Computed values

According to HSE12s, Ta3Pd (Cmmm) (at 8 GPa) has a mean atomic volume of 16.5 Å^3/atom.
At the r2SCAN+D3(BJ)-ATM level, C5H4N2O2 (P21/m, No. 11) (at 1 GPa) shows a mean atomic volume of 9.1 Å^3/atom. When C5H4N2O2 (P21/m) at ambient pressure is measured, the volume is 10.17 Å³/atom (293 K, diffraction).